First-principles data

| Formula | Symmetry | Case | Theory | Remark | Result | experiment |
|---|---|---|---|---|---|---|
| Hf2Zr3Zn | P4/mmm | - | DFT-PBEsol | - | elastic stiffness constant C33 125.2 GPa; elastic stiffness constant C44 69.29 GPa; intraband plasma frequency ωp (isotropic average) 4.382 eV; bare in-plane plasma frequency ωp,ab 4.786 eV; intraband plasma energy for polarisation parallel to the c axis 3.437 eV; orientationally averaged ρλ figure of merit 9.520 10⁻¹⁶ Ω m² | - |
| Sr2Sb2O7 | Imma | - | DFT-r2SCAN | - | heat of formation -2.34 eV per atom | - |
| TaMoPt6 | P-6m2 | - | LDA (VWN) | - | density of electronic states g(E) within roughly 0.2 eV on either side of the Fermi level 0.554 states/eV per atom | - |
| VPb2I6 | C2/m | - | N12 | - | electron effective mass m* 1.68 m_0 | - |
| CaSb2S3O | Cm | - | DFT-PBEsol | - | volume per atom 24.0 Å³ per atom | - |
| Ti2Pt2NiCuAl2 | P-4m2 | -1% uniaxial strain along [001] | DFT-r2SCAN | - | volume per atom 14.1 Å³ per atom | - |
| BiSeCl | P6_3mc | - | DD-RSH-CAM | - | theoretical minimum direct energy gap 2.335 eV | - |
| LiCa2NS | P4/mmm | - | DFT-PBEsol | - | softest optical mode frequency at q = 0 (negative if unstable) 79.19 cm-1; onset energy of strong light absorption (abs. coeff. 10/μm) 2.594 eV; reflectance at 589 nm 23.69 %; refractive index at 589 nm 2.889; extinction coefficient at 589 nm 0.135; refractive index at 193 nm 1.895 | - |
| B2 CoGa | Pm-3m | +1% biaxial strain in the (111) plane | DFT-PBEsol | - | softest optical mode frequency at q = 0 (negative if unstable) 229.2 cm-1 | - |
| AgAl7 | Fmmm | - | DFT-HSE06 | - | theoretical electronic band gap 0.00 eV | - |
| TeO2 | Fdd2 | - | DD-r2SCANH | - | theoretical minimum direct energy gap 5.697 eV | TeO2 (alpha-TeO2 (paratellurite), P41212): smallest direct gap 3.79 eV (powder, diffuse reflectance spectroscopy) |
| PtNiTe4 | C2/m | - | r2SCAN+D3(BJ) | - | ρ 8.919 g cm⁻³; mean nearest-neighbour (NN) spacing 2.603 angstrom; unit-cell parameter a 12.52 angstrom; b 3.953 angstrom; lattice parameter c 6.832 angstrom; β (conventional cell) 122.6 degrees | - |
| Sr3Ca5N4F4 | Cm | - | DFT-PBEsol | - | volume per atom 16.5 Å³ per atom | - |
| NiMoO3 | R-3 | (0001) biaxial strain, ε = +2% | PET-OMat-S (machine-learned potential) | doubtful: it relaxed to a cell whose proportions differ from the given one's by over 8% | strain energy Es 7.148 meV per atom; average in-plane stress (tensile positive) 5.007 GPa | - |
| TiRu2Al3 | Pm | - | PET-MAD-S 1.6 (machine-learned potential) | - | G_Hill 81.24 GPa; Young's modulus E in the Hill approximation 204.0 GPa; Hill-averaged Poisson ratio 0.255; polycrystalline P-wave velocity 6.293 km/s; S-wave velocity of the polycrystalline material 3.607 km/s; θD from the mean sound velocity 487.4 K | - |
| Cd2Mg2STe3 | P3m1 | - | DFT-PBEsol | - | elastic stiffness constant C13 29.30 GPa; elastic stiffness constant C33 66.19 GPa; elastic stiffness constant C44 11.00 GPa; Hill-averaged Poisson ratio 0.356; polycrystalline P-wave velocity 3.566 km/s; S-wave velocity of the polycrystalline material 1.684 km/s | - |